First-principles data

[MACE-MPA-0 (machine-learned potential)] CrMn5GaGe (Amm2) (remark: doubtful: it relaxed to a cell whose proportions differ from the given one's by over 8%): mean atomic volume = 12.3 Å³ per atom
[PET-OMAD-S (machine-learned potential)] KCd4As3 (R-3m): mean atomic volume = 25.7 Å³ per atom; vs observed: volume = 25.91 Å³/atom (200 K, diffraction)
[revPBE] Hf3TiO8 (P-43m): mean atomic volume = 11.1 Å³ per atom
[PET-OMat-S (machine-learned potential)] Cs2Sn2Br3I3 (Pmmm): mean atomic volume = 45.6 Å³ per atom
[DFT (LDA)] scheelite-type NaO4I (I41/a), pressure: 3 GPa: mean atomic volume = 12.0 Å³ per atom; vs observed: NaO4I (I41/a) at ambient pressure: volume = 14.18 Å³/atom (diffraction)
[MACE-MPA-0 (machine-learned potential)] α-titanium (P63/mmc): mean atomic volume = 17.3 Å³ per atom; vs observed: volume = 17.66 Å³/atom (diffraction)
[PET-OMat-S (machine-learned potential)] Fe2Pt2Ni (I4mm): mean atomic volume = 13.3 Å³ per atom
[GFN1-xTB (tight binding)] RuCoNi2Si8 (Cmmm), pressure: 4 GPa: mean atomic volume = 14.4 Å³ per atom
[PET-OMat-S+D3(BJ) (machine-learned potential)] rubidium bromide (Pm-3m): mean atomic volume = 34.7 Å³ per atom; vs observed: RbBr (Fm-3m): volume = 40.65 Å³/atom (diffraction)
[DFT (LDA)] Al4Se3S (P3m1): mean atomic volume = 23.1 Å³ per atom
[PET-OMat-S (machine-learned potential)] cerium (P63/mmc): mean atomic volume = 26.8 Å³ per atom; vs observed: Ce (Fm-3m): volume = 34.37 Å³/atom (diffraction)
[DFT-PBEsol] hexagonal Na3Sb (P63/mmc): mean atomic volume = 28.7 Å³ per atom; vs observed: volume = 29.48 Å³/atom (diffraction)
[PET-OMAD-S (machine-learned potential)] InGaAsSb (R3m): mean atomic volume = 28.6 Å³ per atom
[DFT-PBE] AuCu2Sn (Amm2), biaxial ε∥ = +0.5%, (001) plane: mean atomic volume = 16.6 Å³ per atom
[rev-vdW-DF2] CrMoO6 (P21/m), biaxial ε∥ = -0.75%, (001) plane: mean atomic volume = 12.3 Å³ per atom
[PET-MAD-S 1.6 (machine-learned potential)] SiGe5P8 (Pm): mean atomic volume = 22.9 Å³ per atom